First-principles data

NiNbO4 [I41md]; r2SCAN+U; spontaneous magnetization 0.18 T
GaInLa [P3m1]; r2SCAN; Im ε_inter at ħω = 3 eV 14; Im ε_inter at ħω = 5 eV 9.3
AlLaPtSi2 [I4mm]; r2SCAN; Im ε_inter at ħω = 3 eV 15; Im ε_inter at ħω = 5 eV 7.3
KNa3U2Se6 [C2/m]; HSE06; calculated min. direct gap 2.45 eV
HLiSe [Ama2]; r2SCAN; formation energy per atom -0.74 eV per atom
AuScY2 [Imm2]; r2SCAN; reflectivity (450 nm) 50 %; reflectivity (550 nm) 51 %; reflectivity (633 nm) 48 %; reflectivity (650 nm) 51 %
CaCu2Ga5 [Immm]; r2SCAN; N(E_F) 0.26 per eV per atom
AlBr3ClCu [P1]; HSE06; calculated E_g 4.28 eV; vs experiment: AlBr3ClCu (alloy, P-42c): optical gap 4.39 eV (diffuse reflectance onset)
Ba6O8Th [Fm-3m]; r2SCAN; calculated spin-orbit-corrected direct band-gap energy 2.91 eV
Ba2S3SeTi [Immm]; r2SCAN+rVV10; Ba 5d projected DOS at the Fermi level (states/eV per Ba atom) 0.006; Ti 3d projected DOS at the Fermi level (states/eV per Ti atom) 0.040; Se 4p projected DOS at the Fermi level (states/eV per Se atom) 0.096; S 3p projected DOS at the Fermi level (states/eV per S atom) 0.029
AgCsO3Si [C2/m]; r2SCAN shifted to the HSE06 gap; absorption threshold for vertical transitions at α = 1 μm⁻¹ 4.29 eV; calculated onset energy in excess of the band gap E_g 0.65 eV; absorption threshold for vertical transitions at α = 10 μm⁻¹ 5.29 eV; direct absorption coefficient at 589 nm 0.00 per μm; maximum theoretical PV efficiency for a 0.5-micrometer-thick absorber (direct absorption only) 0.1 %
BiPd5 [Cmme]; r2SCAN; calculated E_g 0.00 eV
YSc2ZrAs4 [P2/m]; r2SCAN; Drude plasma frequency 3.92 eV; root-mean-square Fermi velocity 7.35 ×10⁵ m/s; ρ_0λ product 23.7 ×10⁻¹⁶ Ω m²; minimum plasma energy ħω_p 3.87 eV; maximum plasma frequency 3.96 eV; product of resistivity and electron mean free path along the most favourable axis 23.4 ×10⁻¹⁶ Ω m²
Ra2VSe4 [P21/m]; r2SCAN+rVV10; convex hull distance ΔE_hull 5 meV per atom; E_coh per atom 4.42 eV per atom; mass density 6.13 g/cm³; spin-orbit-corrected formation energy per atom -1.689 eV per atom
BrF2HPb [P21/m]; r2SCAN; number of electrons in occupied 4p states per Br atom 5.4; DOS-weighted average of E − E_VBM over occupied Br 4p states -1.24 eV; number of electrons in occupied 2p states per F atom 5.6; DOS-weighted average of E − E_VBM over occupied F 2p states -3.99 eV
BBaRh4 [P6/mmm]; r2SCAN; Drude plasma frequency 3.20 eV; root-mean-square Fermi velocity 2.72 ×10⁵ m/s; ρ_0λ product 14.6 ×10⁻¹⁶ Ω m²; minimum plasma energy ħω_p 3.08 eV; maximum plasma frequency 3.42 eV; product of resistivity and electron mean free path along the most favourable axis 12.5 ×10⁻¹⁶ Ω m²
MgNbNi2Sn2 [R3m]; r2SCAN; V_zz(Mg) 0.17 ×10²¹ V/m²; EFG asymmetry parameter η at the Mg site 0.00; Mg NQCC (absolute value) 0.832 MHz; highest NQR transition frequency for Mg 0.250 MHz; V_zz(Nb) -2.47 ×10²¹ V/m²; EFG asymmetry parameter η at the Nb site 0.00
Mg2Ni3Sc3 [P63/mcm]; r2SCAN; Mg NQCC (absolute value) 0.960 MHz; highest NQR transition frequency for Mg 0.288 MHz; V_zz(Ni) 3.22 ×10²¹ V/m²; EFG asymmetry parameter η at the Ni site 0.40; Ni NQCC (absolute value) 12.6 MHz; highest NQR transition frequency for Ni 6.46 MHz
C4H2CsN3O4 [P21/c]; r2SCAN+rVV10; average Bader volume of Cs 35.1 Å3; average Bader volume of C 6.5 Å3; average Bader volume of O 16.5 Å3; average Bader volume of N 13.0 Å3; average Bader volume of H 1.7 Å3
Co3Mn [Pmmn]; r2SCAN; d ln μ/d ln V of the magnetic moment μ 0.42; bulk modulus 165 GPa
Ag15Pt [P-6m2]; r2SCAN; average Bader volume of Pt 20.0 Å3; average Bader volume of Ag 16.9 Å3
C12H21N2NaS [P-1]; r2SCAN+rVV10; m*_h (5° off [101]) 4.1 m_e; m*_h (13° off [11−1]) 38 m_e
FO3ScSr2 [P4/nmm]; r2SCAN with spin–orbit coupling; r²SCAN energy gap with spin-orbit interaction 4.29 eV; vs experiment: FO3ScSr2 (K2MgF4-type layered perovskite, I4/mmm): band gap 5.38 eV (powder, diffuse reflectance spectroscopy)
Ge2MoPt2Si [Pmc21]; r2SCAN; Drude plasma frequency 3.47 eV; root-mean-square Fermi velocity 5.96 ×10⁵ m/s; ρ_0λ product 25.3 ×10⁻¹⁶ Ω m²; minimum plasma energy ħω_p 2.48 eV; maximum plasma frequency 4.03 eV; product of resistivity and electron mean free path along the most favourable axis 20.2 ×10⁻¹⁶ Ω m²